First-principles data

We ran HSE06@PBE on InYN2 [R-3m, No. 166] (at 4.5 GPa) and found that its computed smallest direct gap is 3.290 eV. When InY2N3 [P-3m1, No. 164] is calculated with PBE (remark: doubtful), the hole mass (harmonic mean over directions) is 0.567 m_e. When cubic perovskite AlLaO3 (+3% uniaxial strain along [110]) is calculated with GW (G0W0@PBE), the computed band gap is 4.37 eV. Experiment gives unstrained AlLaO3 (R-3c) a band gap of 5.6 eV (single crystal, optical measurement). When InSbS4 [Cmmm] (at 8 GPa) is calculated with PBEsol, the lattice constant a is 8.040 Å, the lattice constant b is 8.317 Å, the lattice constant c is 3.803 Å, the density is 4.765 g/cm³, the mean distance to the nearest neighbour is 2.461 Å and the shortest distance from S to its first shell of neighbours is 2.434 Å. When SnF2Br2 [Cmmm, No. 65] (+2.4% biaxial strain in the (010) plane, other dimensions held) is calculated with r2SCAN+D3(BJ) (remark: doubtful), the hole mass (harmonic mean over directions) is 4.132 m_e and the energy relative to the unstrained cell is 11.62 meV/atom. We ran r²SCAN on SnRbCsBrI5 [Imm2, No. 44] (remark: doubtful: it includes the strain energy of another functional's geometry) and found that its formation energy is -1.25 eV/atom. When Ru3Ta [Pm-3m, No. 221] is calculated with PBE, the elastic constant C44 is 171.0 GPa, the Poisson's ratio (Hill average) is 0.298, the longitudinal speed of sound in a polycrystal is 5.767 km/s, the transverse speed of sound in a polycrystal is 3.092 km/s and the elastic Debye temperature is 418.1 K. We ran PBE+D4 on a two-dimensional crystal of GaAl2In3Se4Te2 (+3% uniaxial strain along a shortest lattice vector, other dimensions held) and found that its electron affinity is 4.21 eV. We ran r2SCAN+rVV10 on body-centered cubic Mo and found that its elastic constant C44 is 110.2 GPa. Experiment gives it a C44 of 110 GPa (bcc, single crystal, 298 K). When Al2S3 [R-3c, No. 167] (+3% biaxial strain in the (0001) plane) is calculated with PBE (remark: without LO-TO splitting), the highest zone-center phonon frequency is 374 cm-1. When rhombohedral Sb is calculated with PBE (remark: doubtful: it includes the strain energy of another functional's geometry), the energy relative to the Pm-3m structure is -70.26 meV/atom. We ran PBE+D3(BJ) on AlBNSb [Pmm2, No. 25] (at 1.5 GPa) and found that its longest distance from B to its first shell of neighbours is 1.518 Å and its change in volume is -2.998 %. When IrSrBa2O6 [Fm-3m, No. 225] is calculated with r²SCAN (remark: not the ground state), the net magnetic moment is 0.30 μB/atom. We ran PBE+D3(BJ) on CuAgO [Cmcm, No. 63] (+3% biaxial strain in the (100) plane, other dimensions held) and found that its mean electron effective mass is 3.59 m_e. When PdTe2 [Pbca, No. 61] (at 1 GPa) is calculated with PBEsol, the volume is 23.4 Å³/atom. In experiments on PdTe2 (P-3m1) at ambient pressure, the volume is 23.90 Å³/atom (113 K, diffraction). We ran PBE+D3(BJ) on MgLiSb [P4/nmm, No. 129] and found that its volume is 20.5 Å³/atom.